Simulation summary

alpha-V2O5 (Pmmn) was studied in HSE06, where its calculated least direct gap equals 3.74 eV. When it is measured, the smallest direct gap is 2.3 eV (powder, diffuse reflectance). Cd2P3I (C2/c) was studied in HSE06, where its calculated least direct gap equals 2.32 eV. Experiment gives Cd2P3I (Cc) a band gap of 1.83 eV. BaZr2N2Se2 (Immm) was studied in r2SCAN, where its calculated least direct gap equals 1.85 eV. Na3LiBr4 (Cmc21) was studied in PBE, where its calculated least direct gap equals 3.84 eV. ilmenite-type MnSnO3 was studied in r2SCAN+U+rVV10, where its calculated least direct gap equals 1.55 eV. rhombohedral CsGeI3 was studied in HSE06, where its calculated least direct gap equals 1.09 eV. Experimentally, it has a band gap of 1.6 eV. Within HSE06, Lu2TiO5 (P21/m) is found to have a calculated least direct gap of 5.20 eV. Eu2MgH6 (P-3m1) was studied in HSE06, where its calculated least direct gap equals 2.16 eV. Within HSE06, SeI2 (P42/mnm) is found to have a calculated least direct gap of 1.67 eV. LaBiO2Te (Pnma) was studied in HSE06, where its calculated least direct gap equals 2.02 eV. Within r2SCAN+rVV10, Na2CdGeSe4 (I-42m) is found to have a calculated least direct gap of 1.55 eV. CsLiMoO4 (F-43m) was studied in r2SCAN+rVV10, where its calculated least direct gap equals 5.05 eV. Experimentally, it has an optical gap of 4.2 eV (single crystal, optical absorption edge). Within r2SCAN0, α-NaAlO2 is found to have a calculated least direct gap of 8.33 eV, a density of 3.70 g/cm³ and an energy above competing phases of 21 meV/atom. As measured, NaAlO2 (R-3m) has a density of 3.61 g/cm³ (α-NaFeO2 type, high-pressure form, synthesised at 110 kbar and 900 C). Within HSE06, PbFCl-type CaHCl (P4/nmm) is found to have a calculated least direct gap of 4.94 eV. Within PBEsol, Cs2HfF6 (P-3m1) is found to have a calculated least direct gap of 7.41 eV. Within r2SCAN+rVV10, NdAlTeO6 (P-31c) (remark: 4f levels left out) is found to have a calculated least direct gap of 4.59 eV. Within HSE06, NaInSeS (R3m) is found to have a calculated least direct gap of 2.26 eV. Mo3B2Se9 (P-62m) was studied in HSE06, where its calculated least direct gap equals 1.16 eV. MoSiN2S (P3m1) was studied in HSE06, where its calculated least direct gap equals 2.69 eV. Within HSE06+D3, FrAlHBr3 (Pnma) is found to have a calculated least direct gap of 6.38 eV and a density of 4.09 g/cm³. orthoferrite SmFeO3 was studied in HSE06 (remark: 4f levels left out), where its calculated least direct gap equals 3.62 eV. Experiment gives SmFeO3 (Pnma) an optical gap of 2.06 eV. K2NiF4-type Ba2SnO4 was studied in HSEsol, where its calculated least direct gap equals 5.00 eV and its density equals 6.83 g/cm³. When Ba2SnO4 (I4/mmm) is measured, the density is 6.4 g/cm³ (nanostructure, experimental, nanocrystalline powder, hydrostatic in toluene). Cs2ZnRu(CN)6 (Fm-3m) was studied in HSE06, where its calculated least direct gap equals 6.10 eV. RbMnBr3 (P63/mmc) was studied in HSE06, where its calculated least direct gap equals 4.62 eV.